Compound	Space group	Case	experiment	Functional	Remark	ΔHf [eV atom⁻¹]
ClFeMoO4	No. 129	-	-	HSE	doubtful: it includes the strain energy of another functional's geometry	-1.7
CoPdSi2Zr	No. 5	-	-	GGA-PBEsol	-	-0.8
TiPd7	P-6m2	-	-	r²SCAN	-	-0.3
Pt2S2Se4Ti	No. 156	-	-	DFT-LDA	doubtful: it includes the strain energy of another functional's geometry	-0.7
RhPdIn2	P4/mmm	P4/mmm order with 67% unlike pairs	-	rVV10	-	-0.4
C8H6CrS4	No. 2	-	-	r2SCAN+rVV10	-	0.3
MAX-phase CGaV2	-	-	-	AM05	-	-0.6
As3Ga2In4N3	No. 115	-	-	HSE	doubtful: it includes the strain energy of another functional's geometry	0.0
Cu2FeS4Sn	No. 42	-	Cu2FeS4Sn (I-42m): formation enthalpy = -417.3 kJ/mol (298.15 K, calorimetry of reaction from binary sulfides)	DFT-LDA	doubtful: it includes the strain energy of another functional's geometry	-0.4
Al5Co2Ni2Pt	No. 38	-	-	GGA-PBEsol	-	-0.7
InSTl	No. 12	-	-	r²SCAN	-	-0.4
Co5Ir4Ni	No. 187	-	-	DFT-LDA	doubtful: it includes the strain energy of another functional's geometry	0.1